DFT results

DFT (PBEsol) run on Ag2Ga5Al [I4/mmm] finished: average volume per atom = 17.1 Å^3/atom
HSE06 hybrid DFT run on cubic spinel cadmium indate finished: enthalpy of formation = -1.54 eV per atom
r2SCAN meta-GGA run on tetragonal Sr2MnO2Cl2 [I4/mmm], -0.8% [001] uniaxial strain finished: net spin moment = 0.71 Bohr magnetons per atom
HSE06 hybrid DFT run on orthorhombic beryllium mercury cadmium telluride (BeHgCdTe3) [Imm2], cell parameters taken from BeHgZnTe3 finished: computed bandgap = 1.63 eV
HLE17 run on hexagonal molybdenum cobalt silicide (MoCoSi) [P-62m], cell parameters taken from TiCoSi finished: computed bandgap = 0.00 eV
DFT-LDA run on rhombohedral CdB2SiO6 [R-3] finished: mean electronic dielectric constant ε∞ = 3.509, directionally averaged long-wavelength refractive index = 1.873, refractive index difference ne − no = -0.095
r2SCAN meta-GGA run on orthorhombic SbNO [I212121] finished: average volume per atom = 19.9 Å^3/atom
MGGAC run on trigonal La6Cu2SiGeSe14 [P3], -3.6% [1-100] uniaxial strain finished: computed direct gap Eg,dir = 2.050 eV
HSE06 hybrid DFT run on C54-titanium disilicide, -2.4% (001) biaxial strain finished: average volume per atom = 13.3 Å^3/atom; vs observed: unstrained TiSi2 (Fddd): volume = 14.14 Å³/atom (diffraction)
HSE06 hybrid DFT run on tetragonal Ta5V intermetallic [P4/mmm] finished: average volume per atom = 17.3 Å^3/atom
BEEF-vdW run on Rb2ZnO2 [Ibam] finished: enthalpy of formation = -1.31 eV per atom
DFT (PBEsol) run on BaIrNiAu [R3m] finished: lowest zone-center optical phonon frequency (negative if imaginary) = 45.34 1/cm, 300 K lattice-scattering resistivity in the basal plane = 15.75 uOhm cm, phonon-limited resistivity along the c axis at 300 K = 80.48 uOhm cm, EPC constant λ = 0.487, electron mean free path at 300 K = 16.20 nm
HSE06@PBE run on SrZn2P2 [P-3m1] finished: computed direct gap Eg,dir = 1.780 eV; vs observed: smallest direct gap = 1.89 eV (powder, diffuse reflectance)
r2SCAN meta-GGA run on cubic yttrium aluminum tin carbide (Y6AlSnC2) [Fm-3m] finished: average DOS within approximately ±0.2 eV of the Fermi level = 0.283 states/eV per atom
MACE-MPA-0 (machine-learned potential) run on monoclinic ordered Sr0.75Ca0.25Ge [Cm] finished: average volume per atom = 28.2 Å^3/atom
r2SCAN+D3(BJ) run on monoclinic Au2CdSnS3Se [Cm] finished: computed bandgap = 0.50 eV
SevenNet-l3i5 (machine-learned potential) run on FeNiP [P-62m], +1.8% shear strain between [11-20] and [0001] finished: lowest zone-center optical phonon frequency (negative if imaginary) = 58.55 1/cm
DFT (PBEsol) run on tetragonal VPd6In intermetallic [P4/mmm] finished: enthalpy of formation = -0.39 eV per atom
PET-OMat-S (machine-learned potential) run on tetragonal Ti2VBi intermetallic [P4/mmm] finished: C44 = 33.74 GPa, Poisson's ratio (Voigt–Reuss–Hill average) = 0.335, vL (polycrystal) = 4.426 km/s, shear sound speed (polycrystalline) = 2.207 km/s, ΘD (elastic) = 280.9 K
Stillinger-Weber (force field) run on CdTe [C2] finished: average volume per atom = 32.1 Å^3/atom; vs observed: CdTe (F-43m): volume = 34.01 Å³/atom (diffraction)
LC-ωPBE run on tetragonal strontium calcium hafnium nitride (SrCaHf2N4) [P4mm], -0.8% (001) biaxial strain finished: computed direct gap Eg,dir = 7.817 eV
GAM run on hexagonal KClF2 [P63/mmc] (remark: doubtful) finished: orientationally averaged effective hole mass (harmonic average) = 3.535 m₀
r2SCAN meta-GGA run on SnS2 [Fd-3m] finished: volumetric mass density = 4.278 g/cm^3, average distance from each atom to its closest neighbor = 2.577 angstrom, a-axis length = 10.43 angstrom, mean distance between the tin site and the 6 closest atoms = 2.577 angstrom; vs observed: SnS2 (P-3m1): density = 4.5 g/cm³ (288 to 298 K)
HSE06 hybrid DFT run on YPt3P [P4mm] finished: average DOS within approximately ±0.4 eV of the Fermi level = 0.369 states/eV per atom
DFT (PBEsol) run on monoclinic CdIn2GeSbAs3 [Cm], +1.5% [010] uniaxial strain (remark: doubtful: differences from other cells or methods may come from unequal k-meshes, smearings or other settings) finished: lowest zone-center optical phonon frequency (negative if imaginary) = 40.43 1/cm
DFT (PBEsol) run on NaF2 [C2/m] (remark: without LO-TO splitting) finished: top zone-centre optical mode = 539 1/cm
r2SCAN meta-GGA run on monoclinic NaAuBaTeSe [P2], -2.4% [010] uniaxial strain finished: E_strained − E_unstrained = 1.248 meV/atom, stress along the uniaxial loading direction (positive for tension) = -0.501 GPa
r2SCAN meta-GGA run on tetragonal yttrium manganese iron silicide (YMnFeSi2) [I-4m2] finished: net spin moment = 0.82 Bohr magnetons per atom
MACE-MPA-0 (machine-learned potential) run on monoclinic ordered Mg0.75Hg0.25O [C2/m] finished: enthalpy of formation = -2.10 eV per atom
DFT (PBEsol) run on Ag6Ga [C2/m] finished: bulk modulus B0 = 115 GPa
rVV10 run on trigonal AcF2I [P-3m1], -0.8% [1-100] uniaxial strain (remark: without LO-TO splitting) finished: top zone-centre optical mode = 327 1/cm
PET-OMAD-S (machine-learned potential) run on monoclinic cesium rubidium gold bromide (CsRb5Au2Br4) [C2/m], -0.5% (001) biaxial strain finished: average volume per atom = 41.1 Å^3/atom